Crystal & Symmetry & System & Method & Remark & Result & lab value \\
\hline
Cd$_3$Zn$_4$O$_7$ & Cm, #8 & - & HSE06 & - & computed widest gap near the Fermi level 1.232 eV; computed gap between filled and empty levels 1.232 eV & - \\
Rb$_2$N$_3$I & P4/mbm, #127 & As substituting for N (As$_\text{N}$) (5-fold site), 1/12 substitution & HSE06 & - & computed widest gap near the Fermi level 3.427 eV; computed gap between filled and empty levels 3.427 eV & - \\
KCdSbCl$_6$ & P312, #149 & neutral interstitial K (K$_\text{i}$), 27 atoms per supercell & MS2 & - & computed widest gap near the Fermi level 2.632 eV; computed gap between filled and empty levels 0.988 eV & - \\
chalcopyrite magnesium silicon arsenide & I$\bar{4}$2d, #122 & - & HSE06 & - & computed widest gap near the Fermi level 1.894 eV; computed gap between filled and empty levels 1.894 eV & band gap 1.83 eV \\
Y$_2$Se$_2$Te & Immm, #71 & - & HSE06 & - & computed widest gap near the Fermi level 2.213 eV; computed gap between filled and empty levels 2.213 eV & - \\
Sc$_3$InAl$_2$N$_6$ & Pm, #6 & - & evGW@r²SCAN & - & computed widest gap near the Fermi level 2.594 eV; computed gap between filled and empty levels 2.594 eV & - \\
Cd$_3$Hg$_4$ZnS$_8$ & Pm, #6 & neutral S vacancy defect (v$_\text{S}$) (site 3 of 8), 32 atoms per supercell & HSE06 & - & computed widest gap near the Fermi level 1.699 eV; computed gap between filled and empty levels 1.699 eV & - \\
K$_2$LiAlH$_6$ & Fm$\bar{3}$m, #225 & Sr substituting for K (Sr$_\text{K}$), 1/8 substitution & GGA-PBEsol & - & computed widest gap near the Fermi level 2.276 eV; computed gap between filled and empty levels 0.000 eV & - \\
FeAlF$_6$ & R$\bar{3}$, #148 & neutral Al vacancy defect (v$_\text{Al}$), 32 atoms per supercell & PBE0 & - & computed widest gap near the Fermi level 4.350 eV; computed gap between filled and empty levels 4.350 eV; net spin moment of the cell 17 μB; largest spin moment on one atom 4.309 μB & - \\
Na2MgAlF7 & Imma & - & HSE06 & - & computed widest gap near the Fermi level 9.188 eV; computed gap between filled and empty levels 9.188 eV & - \\
KZnP & P6$_3$/mmc, #194 & Ge substituting for P (Ge$_\text{P}$), 1/8 substitution & r²SCAN+rVV10 & doubtful: the moment doesn't fit the electron count, so bands are partly filled on this k-mesh & computed widest gap near the Fermi level 0.754 eV; computed gap between filled and empty levels 0.000 eV & - \\
B$_4$P$_2$AsSb & Pmm2, #25 & neutral B vacancy defect (v$_\text{B}$) (next to 2 As and 2 P), 32 atoms per supercell & CAM-B3LYP & doubtful & computed widest gap near the Fermi level 1.580 eV; net spin moment of the cell 0.250 μB; largest spin moment on one atom 0.060 μB & - \\
HgZn$_2$S$_2$Te & P3m1, #156 & Se substituting for S (Se$_\text{S}$) (site 2 of 4), 25% Se doping & r²SCANh+SOC & doubtful: the k-mesh, or the interpolation on it, may be too coarse & computed widest gap near the Fermi level 0.264 eV; computed gap between filled and empty levels 0.264 eV & - \\
In5Al3P7As & R3m & - & Hartree-Fock & - & computed widest gap near the Fermi level 6.690 eV; computed gap between filled and empty levels 6.690 eV & - \\
Ca7Mg2N6 & C2/m & S substituting for N (5-fold site), 1 in 12 & HSE06 & - & computed widest gap near the Fermi level 1.147 eV; computed gap between filled and empty levels 0.567 eV; net spin moment of the cell 1 μB; largest spin moment on one atom 0.046 μB & - \\
anatase titanium dioxide & - & Hf substituting for Ti (Hf$_\text{Ti}$), -1% (001) epitaxial strain, dopant fraction 1/10 & GFN1-xTB (tight binding) & doubtful: it relaxed to a cell whose proportions differ from the given one's by over 8% & computed widest gap near the Fermi level 1.992 eV; computed gap between filled and empty levels 1.992 eV & undoped TiO2 (anatase, I41/amd): band gap 3.2 eV (bulk value) \\
Cd$_2$STe & P3m1, #156 & - & r²SCAN & - & computed widest gap near the Fermi level 0.435 eV; computed gap between filled and empty levels 0.435 eV & - \\
CdAl2S3Se & P1 & - & DSH & - & computed widest gap near the Fermi level 4.238 eV; computed gap between filled and empty levels 4.238 eV & - \\
CdZnS2 & P-4m2 & neutral Cd vacancy, 32-atom cell & HSE06 & doubtful & computed widest gap near the Fermi level 2.494 eV; net spin moment of the cell 0.001 μB; largest spin moment on one atom 0.041 μB & - \\
La$_2$MoO$_6$ & I4$_1$/acd, #142 & S substituting for O (S$_\text{O}$) (4-fold site), 1/24 substitution & r²SCAN & - & computed widest gap near the Fermi level 1.772 eV; computed gap between filled and empty levels 1.772 eV & La2MoO6 (I41/acd): optical gap 3.65 eV (at an unstated temperature, by reflection spectroscopy, on a powder) \\
Te$_4$O$_9$ & R$\bar{3}$, #148 & Al substituting for Te (Al$_\text{Te}$) (6-fold site), 1/8 substitution & HSE06 & - & computed widest gap near the Fermi level 1.677 eV; computed gap between filled and empty levels 0.909 eV; net spin moment of the cell 1 μB; largest spin moment on one atom 0.248 μB & - \\
CsRbTeF$_6$ & P3, #143 & neutral F vacancy defect (v$_\text{F}$) (2-fold site), 27 atoms per supercell & HSE06 & - & computed widest gap near the Fermi level 2.329 eV; computed gap between filled and empty levels 2.329 eV; net spin moment of the cell 1 μB; largest spin moment on one atom 0.235 μB & - \\
HfSn$_2$SiO$_8$ & I$\bar{4}$m2, #119 & neutral Sn vacancy defect (v$_\text{Sn}$) (8-fold site), 48 atoms per supercell & HSE06 & doubtful & computed widest gap near the Fermi level 2.160 eV & - \\
Cs$_2$InCl$_5$ & I4mm, #107 & Tl substituting for In (Tl$_\text{In}$), 1/4 substitution & evGW0@r²SCAN & - & computed widest gap near the Fermi level 5.711 eV; computed gap between filled and empty levels 5.711 eV & - \\
LuCuO$_2$ & P6$_3$/mmc, #194 & - & r²SCAN0 & - & computed widest gap near the Fermi level 4.812 eV; computed gap between filled and empty levels 4.812 eV & - \\
Mg$_2$CdZnO$_4$ & P$\bar{4}$m2, #115 & neutral Zn vacancy defect (v$_\text{Zn}$), 32 atoms per supercell & HSE06 & - & computed widest gap near the Fermi level 1.449 eV; computed gap between filled and empty levels 1.449 eV; net spin moment of the cell 2 μB; largest spin moment on one atom 0.468 μB & - \\
4H-silicon carbide & - & Ni substituting for Si (Ni$_\text{Si}$) (site 1 of 2), 6.25% Ni doping & r²SCAN50 & doubtful & computed widest gap near the Fermi level 0.633 eV & undoped SiC (4H, P63mc): band gap 3.27 eV \\
Ga$_3$Al$_2$BAs$_6$ & P3m1, #156 & neutral antisite Al on the Ga sublattice (Al$_\text{Ga}$) (site 3 of 3), 48 atoms per supercell & HSE06 & - & computed widest gap near the Fermi level 0.828 eV; computed gap between filled and empty levels 0.828 eV & - \\
W$_2$S$_3$Se & Imm2, #44 & neutral H interstitial defect (H$_\text{i}$), 24 atoms per supercell & AM05 & - & computed widest gap near the Fermi level 0.609 eV; computed gap between filled and empty levels 0.000 eV & - \\
Ga$_2$Al$_2$PAs$_3$ & Cm, #8 & neutral Ga vacancy defect (v$_\text{Ga}$) (site 3 of 3), 32 atoms per supercell & PBEsol0 & doubtful: the moment doesn't fit the electron count, so bands are partly filled on this k-mesh & computed widest gap near the Fermi level 1.145 eV; computed gap between filled and empty levels 0.000 eV; net spin moment of the cell 2 μB; largest spin moment on one atom 0.407 μB & - \\
Cs$_2$LaLuS$_4$ & P$\bar{3}$m1, #164 & Hf substituting for La (Hf$_\text{La}$), 1/4 substitution & GGA-PBEsol & doubtful & computed widest gap near the Fermi level 1.510 eV & - \\
Sn$_2$Si$_5$CGe$_6$ & P1, #1 & Al substituting for Sn (Al$_\text{Sn}$) (site 1 of 2), 1/6 substitution & LDA & - & computed widest gap near the Fermi level 0.307 eV; computed gap between filled and empty levels 0.000 eV & - \\